Simulation summary

Hf$_{2}$Sn (space group I4/mcm) / MACE-MPA-0 (machine-learned potential) / mean atomic volume: 21.9 Å³ per atom
Sr$_{2}$Ta$_{2}$O$_{7}$ (space group Cmcm), at 10 GPa / PBEsol / mean atomic volume: 12.9 Å³ per atom; vs measured: Sr2Ta2O7 (Cmc21) at ambient pressure: volume 13.84 Å³/atom (diffraction)